Ni3In7 (Im-3m): calculated and measured properties

Lattice constant a: calculated: r2SCAN 9.182 Å | experiment: 9.188 Å (single crystal, 295 K, single-crystal X-ray diffraction)
Formation energy: calculated: r2SCAN -0.183 eV/atom | experiment: -176.9 kJ/mol, or -0.1833 eV/atom (formation enthalpy, 298.15 K, experimental value quoted from Schmid)